Q: What does PET-MAD-S 1.6 (machine-learned potential) give for AlZnY<sub>2</sub> (Amm2, orthorhombic) (remark: without LO-TO splitting)?
A: The ω<sub>max</sub>(Γ) is 278 1/cm.

Task: estimate the HISS result for diamond (C) ([001]–[110] shear strain: +3.38%).
Answer: theoretical band-gap energy 5.98 eV
In the lab, unstrained C (diamond, Fd-3m) shows a band gap of 5.5 eV.

Task: estimate the DFT-PBEsol result for Mn<sub>7</sub>Pd (Fm-3m, cubic) (under biaxial strain of -2% in the (001) plane) (remark: doubtful).
Answer: density 9.318 g/cm3, average nearest-neighbor distance 2.445 Å, shortest Pd–X distance (X in the first shell) 2.445 Å, distance from palladium to the furthest atom in its first coordination sphere 2.517 Å and out-of-plane strain normal to (001) 3.686 %

Task: estimate the DFT-r2SCAN result for GaInCr<sub>2</sub>O<sub>6</sub> (Pm, monoclinic) (remark: doubtful: the cells may differ in a second way, such as a distortion that only some of them made, so their differences needn't come from the stated change).
Answer: frequency of the lowest Γ-point optical mode (negative values denote imaginary frequencies) 99.05 1/cm

Q: What does DFT-r2SCAN give for FeVNb (Imma, orthorhombic) (under biaxial strain of +1.2% in the (010) plane)?
A: The N(E) within ~0.2 eV of E<sub>F</sub> is 1.191 states/eV per atom, the E(ε) − E(0) is 5.108 meV/atom and the average in-plane stress (tensile positive) is 4.707 GPa.

Q: What does DFT-PBEsol give for In5As3SO2 (Pmm2)?
A: The mean atomic volume is 26.0 Å3/atom.

Q: What does DFT-r2SCAN give for CuRbCs<sub>4</sub>O<sub>2</sub>Te (P4/mmm, tetragonal) (remark: doubtful)?
A: The static k value is 9.7.

Q: What does SevenNet-l3i5 (machine-learned potential) give for Cs2Ga2BiAsO (Cm)?
A: The polycrystalline transverse sound velocity is 0.993 km s⁻¹ and the Θ<sub>D</sub> (elastic) is 104.4 K.

Q: What does DFT-PBEsol give for LuLi2GaS4 (I-4)?
A: The mean atomic volume is 21.8 Å3/atom.

Q: What does PET-MAD-S 1.6 (machine-learned potential) give for VMoN<sub>2</sub> (P-6, hexagonal)?
A: The mean atomic volume is 9.3 Å3/atom.

Task: estimate the rigid-ion Morse (force field) result for ZrTiGe2O8 (Immm) (at 10 GPa) (remark: without LO-TO splitting).
Answer: ω<sub>max</sub>(Γ) 1064 1/cm

Task: estimate the DFT-HSE06 result for Pt<sub>8</sub>VNb (Cmmm, orthorhombic).
Answer: mean atomic volume 15.1 Å3/atom

Q: What does WC give for Cd<sub>2</sub>SrSi<sub>2</sub> (I4/mmm, tetragonal)?
A: The N(E) within ~0.2 eV of E<sub>F</sub> is 0.286 states/eV per atom.

Q: What does MACE-MPA-0 (machine-learned potential) give for AlAg<sub>2</sub>BS<sub>4</sub> (I-4, tetragonal) (under biaxial strain of +1.5% in the (001) plane)?
A: The mean atomic volume is 19.2 Å3/atom.

Task: estimate the DFT-r2SCAN result for ZnFe<sub>6</sub>Ge (P4/mmm, tetragonal) (remark: without LO-TO splitting).
Answer: ω<sub>max</sub>(Γ) 308 1/cm

Q: What does DFT-HSE06 give for Ga<sub>2</sub>CuAgO<sub>4</sub> (P-6m2, hexagonal) (-3.6% biaxial strain parallel to (0001), zero out-of-plane strain)?
A: The theoretical smallest direct gap is 3.331 eV, the E(ε) − E(0) is 35.20 meV/atom and the average in-plane stress (tensile positive) is -14.78 GPa.

Task: estimate the rSCAN result for CuLa (P6<sub>3</sub>/mmc, hexagonal).
Answer: mean atomic volume 25.2 Å3/atom

Task: estimate the EV93 result for OsCa<sub>2</sub>O<sub>6</sub> (P-3, trigonal).
Answer: effective mass of electrons 1.23 mₑ

Q: What does DFT-PBEsol give for Cu<sub>3</sub>AsS<sub>4</sub> (P-43m, cubic) (under biaxial strain of +3% in the (111) plane)?
A: The frequency of the lowest Γ-point optical mode (negative values denote imaginary frequencies) is 78.40 1/cm.

Q: What does DFT-r2SCAN give for HgRa<sub>2</sub>SeO<sub>6</sub> (Fm-3m, cubic)?
A: The N(E) within ~0.2 eV of E<sub>F</sub> is 0.602 states/eV per atom.

Task: estimate the optB88-vdW result for RhZr<sub>2</sub>Mg (P4mm, tetragonal) (under 1.5 GPa pressure).
Answer: N(E) within ~0.2 eV of E<sub>F</sub> 0.508 states/eV per atom and mean magnitude of the group velocity on the Fermi surface 3.986 10⁵ m/s

Q: What does DFT-HSE06 give for PtGeS (Pca21)?
A: The theoretical smallest direct gap is 1.972 eV.

Task: estimate the PET-OMAD-S (machine-learned potential) result for AlCdSbS (R3m, rhombohedral).
Answer: mean atomic volume 26.8 Å3/atom

Task: estimate the DFT-PBEsol result for InGa5BAs7 (R3m) (+3% uniaxial strain along [0001]) (remark: without LO-TO splitting).
Answer: ω<sub>max</sub>(Γ) 592 1/cm

Task: estimate the DFT-PBEsol result for Al<sub>3</sub>IrLa (I4mm, tetragonal) (remark: without LO-TO splitting).
Answer: ω<sub>max</sub>(Γ) 348 1/cm

Q: What does PET-OMAD-S (machine-learned potential) give for Cd4Zn4S5Se3 (R3m)?
A: The heat of formation is -0.65 eV per atom.

Task: estimate the DFT (LDA) result for HgSe (P3<sub>2</sub>21, trigonal) (-2.25% uniaxial deformation along [1-100]).
Answer: mean atomic volume 23.9 Å3/atom
Measurements on unstrained HgSe (F-43m) find a volume of 28.15 Å³/atom (diffraction).

Task: estimate the BLYP result for CuAlSnSe4 (I-4) (remark: doubtful: it includes the strain energy of another functional's geometry).
Answer: heat of formation -0.54 eV per atom

Task: estimate the SevenNet-0 (machine-learned potential) result for Cu<sub>2</sub>Pt (C2/m, monoclinic).
Answer: heat of formation -0.13 eV per atom

Q: What does SevenNet-0 (machine-learned potential) give for InLu<sub>5</sub> (P4/mmm, tetragonal)?
A: The shear modulus (VRH average) is 6.97 GPa, the VRH-averaged elastic modulus E is 20.07 GPa, the elastic stiffness coefficient c<sub>11</sub> is 66.39 GPa, the elastic stiffness coefficient c<sub>12</sub> is 58.13 GPa, the elastic stiffness coefficient c<sub>13</sub> is 49.84 GPa and the elastic stiffness coefficient c<sub>33</sub> is 55.37 GPa.

Q: What does DFT-HSE06 give for Na4Au2PBi (Amm2) (remark: without LO-TO splitting)?
A: The ω<sub>max</sub>(Γ) is 314 1/cm.

Task: estimate the DFT-PBEsol result for MoScN<sub>3</sub> (Ama2, orthorhombic) (under biaxial strain of +3% in the (100) plane) (remark: without LO-TO splitting).
Answer: ω<sub>max</sub>(Γ) 889 1/cm